First-principles data

At the LDA level, NiAs-type platinum monobismuthide shows a mean Fermi speed of 8.700 10⁵ m/s.
At the GGA-PBEsol level, PbCdGeS4 in I-4 (-1.2% biaxial strain in the (001) plane) shows a length of lattice vector a of 6.475 Å, a lattice parameter c of 9.091 Å, a mass density of 4.535 g cm⁻³, a mean nearest-neighbor separation of 2.355 Å, a shortest Cd–X distance (X in the first shell) of 2.514 Å and a d_max from Cd to its first coordination shell of 2.514 Å.
At the GW (G0W0 from PBE) level, ordered RbCl0.5Br0.5 in P4/mmm shows a calculated smallest direct gap of 6.553 eV.
According to GGA-PBEsol, Sn5SiGe6 in P31m (applied [1-100]–[11-20] shear of +1.5%) has an energy relative to the unstrained structure of 0.696 meV atom⁻¹ and a shear stress σ_s of 0.550 GPa.
At the GGA-PBE level, Ta2VCN2 in Amm2 shows a ΔH_f of -0.86 eV per atom.
According to PET-OMat-S (machine-learned potential), Ga5AlP6 in Cm has a cell volume per atom of 20.9 A^3/atom.
According to GGA-PBE, Sc2O2Te in I4/mmm (uniaxial strain ε = -1% along [001]) has a length of lattice vector a of 3.733 Å, a lattice parameter c of 11.71 Å, a mass density of 5.077 g cm⁻³, a mean nearest-neighbor separation of 2.340 Å, a shortest Sc–X distance (X in the first shell) of 2.103 Å and a d_max from Sc to its first coordination shell of 2.103 Å.
At the GGA-PBE level, ordered Sn0.25Ge0.625Si0.125 in Pm (uniaxial strain ε = +4.5% along [100]) shows a cell volume per atom of 27.2 A^3/atom.
At the HSE level, ordered W0.25Mo0.75O3 in Pm (under uniaxial strain of +2% in the [100] direction, other dimensions fixed) shows a calculated smallest direct gap of 3.924 eV.
According to GGA-PBEsol, Zr2FeNi3 in R-3m has a density of states N(E) averaged over approximately E_F ± 0.2 eV of 1.110 states/eV per atom and a spin polarisation in the vicinity of the Fermi level of -32.90 %.
At the revPBE level, CdHg2Te3 in C2 (-1.5% uniaxial strain along [100]) shows a calculated smallest direct gap of 0.921 eV.
According to GGA-PBE, CrMoN2 in Pmm2 (-1% (001) biaxial strain) has a length of lattice vector a of 2.703 Å, a lattice parameter b of 2.766 Å, a lattice parameter c of 4.840 Å, a mass density of 8.073 g cm⁻³, a mean nearest-neighbor separation of 2.085 Å and a shortest Cr–X distance (X in the first shell) of 2.067 Å.
At the MACE-MPA-0 (machine-learned potential) level, hafnium diselenide (HfSe2) in P42/nmc shows a cell volume per atom of 24.0 A^3/atom.
According to HSE06@PBE, Ga2AlSb3 in C2221 has a calculated energy gap of 1.07 eV.
At the r²SCAN level, Sr3ZrTi2O9 in P4/mmm shows a calculated smallest direct gap of 2.537 eV.
At the PET-OMAD-S (machine-learned potential) level, K2AuP in Cmcm shows a cell volume per atom of 27.2 A^3/atom. Experimentally, K2AuP (Cmcm) has a volume of 27.90 Å³/atom (diffraction).